formula	symmetry	case	lab value	theory	result
rocksalt strontium telluride	-	-	bulk modulus 39.5 GPa (powder)	DFT (PBE)	bulk elastic modulus 35 GPa
zinc-blende InAs	F-43m	neutral In vacancy, 32-atom cell, In-rich	-	DFT (PBEsol)	formation energy 3.4 eV